thortveitite (Sc2Si2O7) (C2/m) by r2SCAN meta-GGA -> cell volume per atom 11.6 A^3/atom; vs experiment: volume 11.47 Å³/atom (diffraction)
cubic Ba2PtInO6 (Fm-3m), C atom occupying an O lattice site, substitution level 1/24 by HSE06 hybrid DFT (remark: doubtful: it includes the strain energy of another functional's geometry) -> energy of substitution 4.43 eV
trigonal SrLaIr (P3m1), Gd atom occupying a La lattice site, substitution level 1/9 by r2SCAN meta-GGA -> DOS near EF (about ±0.4 eV) 0.504 states/eV per atom, degree of spin polarisation around EF 2.16 %, total spin magnetic moment of the cell 7.285 μ_B, largest local magnetic moment (spin contribution) 7.061 μ_B
In2Al2AsSb3 (P1), (010) surface, 8.8 Å film by HSE06 hybrid DFT -> surface formation energy 0.49 J/m²
monoclinic InSb3S6 (P2_1/m), nanosheet, 1 monolayer by DFT-LDA -> ionization potential (IP) 5.71 eV
cubic Cs2KRhCl6 (Fm-3m), neutral vacancy on the Cs sublattice, 40-atom supercell, elemental reference states by HSE06 hybrid DFT (remark: doubtful: it includes the strain energy of another functional's geometry) -> defect formation enthalpy ΔHf 5.56 eV
L12 PtNi3 (Pm-3m), (111) surface, 4.2 Å film by PBEsol+SOC -> surface formation energy 2.11 J/m²
FeCo2Al3 (P4/mmm), (110) surface, 8.0 Å film by DFT (PBEsol) -> surface formation energy 2.45 J/m²
rhombohedral aluminum chloride (R-3), nanosheet, 4-layer-thick film by HSE06+D3 (remark: doubtful) -> mh* (harmonic average over directions) 1.994 m_0
UBiTe (P4/nmm), (100) surface, 4.3 Å film by vdW-DF2 -> DOS near EF (about ±0.2 eV) 0.888 states/eV per atom, degree of spin polarisation around EF 70.44 %, largest local magnetic moment (spin contribution) 2.697 μ_B
trigonal Nb2W2MoC5 (P3m1), neutral vacancy on the W sublattice (site 1 of 2), 40-atom supercell, elemental reference states by PET-MAD-S 1.6 (machine-learned potential) -> defect formation enthalpy ΔHf 5.70 eV
tetragonal Ta2MnRu (P4/mmm) by r2SCAN meta-GGA (remark: doubtful: it includes the strain energy of another functional's geometry) -> E_f -0.25 eV/atom
tetragonal EuIr2Si2(100) surface (I4/mmm), thickness t = 6.1 Å by r2SCAN meta-GGA -> DOS near EF (about ±0.2 eV) 0.885 states/eV per atom, degree of spin polarisation around EF 53.62 %, largest local magnetic moment (spin contribution) 6.493 μ_B
RuAl5 (I4/mcm), neutral Al vacancy (2-fold site), 24-atom cell by MS-B86bl -> DOS near EF (about ±0.4 eV) 0.496 states/eV per atom
Ca2Al2Se5 (P-3m1), neutral Ca vacancy, 36-atom cell, from the pure elements by HSE06+D3(BJ) (remark: doubtful: it includes the strain energy of another functional's geometry) -> defect formation enthalpy ΔHf 7.39 eV
monoclinic RhTaO4(001) surface (P2/c), thickness t = 10.2 Å by r²SCAN+rVV10 -> surface formation energy 2.08 J/m²
rhombohedral Hf2WTiC4(11-20) surface (R3m), thickness t = 7.9 Å by r²SCAN+SOC -> calculated band gap 0.00 eV
orthorhombic Ti4Nb4Mo7Pb (Cmmm), mid pair by vdW-DF3-opt1 -> DOS near EF (about ±0.4 eV) 0.963 states/eV per atom
LuSi2TaO8 (I-4m2), neutral Si vacancy (site 2 of 2), 36-atom cell by DFT-LDA -> calculated largest gap near EF 2.002 eV, calculated E_LUMO − E_HOMO 2.002 eV
hexagonal RbMo3Se3 (P6_3/m) by r2SCAN meta-GGA -> lattice parameter a 9.424 Å, unit cell dimension c 4.495 Å, ρ 5.862 g/cm^3, nearest-neighbor distance averaged over all atoms 2.768 Å, shortest nearest-neighbor distance 2.628 Å; vs experiment: a = 9.264, c = 4.491 Å (Tl2Mo6Se6 type, single crystal, X-ray diffraction)
Cu6TaVTe8 (P-4m2), neutral Te-on-Cu antisite (site 1 of 3), 32-atom cell by DFT (PBEsol) -> calculated E_LUMO − E_HOMO 0.000 eV
Sr3Au2Ge2 (C2/m) by r2SCAN meta-GGA -> E_f -0.74 eV/atom
cubic Fr2NaAlCl6 (Fm-3m) by HSE06 hybrid DFT -> average electron effective mass 0.41 m_0
tetragonal Cs2MgBr2Cl2 (I4/mmm) by DFT-LDA -> E_f -2.12 eV/atom
monoclinic BaAs2P(001) surface (C2/m), thickness t = 13.5 Å by HSE06 hybrid DFT -> E_vac − E_CBM 3.14 eV
orthorhombic BeSnPAs (I2_12_12_1), Bi atom occupying a Sn lattice site, substitution level 1/10 by HSE06 hybrid DFT -> calculated E_LUMO − E_HOMO 0.426 eV, total spin magnetic moment of the cell 1 μ_B, largest local magnetic moment (spin contribution) 0.116 μ_B
rhombohedral Pt4Ag (R-3m) by HSE06 hybrid DFT -> DOS near EF (about ±0.4 eV) 0.882 states/eV per atom
Ti2AlN (P63/mmc), Na substituting for Ti, 1 in 16 by optB86b-vdW -> DOS near EF (about ±0.4 eV) 0.447 states/eV per atom
orthorhombic V13W3 (Amm2), Mo atom occupying a W lattice site (next to 12 V and 2 W), substitution level 1/6 by PET-OMat-S (machine-learned potential) -> energy of substitution -0.09 eV
Hf8Si (I4/mmm) by HSE06 hybrid DFT (remark: doubtful: it includes the strain energy of another functional's geometry) -> E_f -0.05 eV/atom
calcium metagermanate perovskite(100) surface (Pnma), thickness t = 5.3 Å by HSE06 hybrid DFT -> ionization potential (IP) 6.27 eV
tetragonal Ni12AgSn3 (P4/mmm) by MACE-MPA-0 (machine-learned potential) -> K0 167 GPa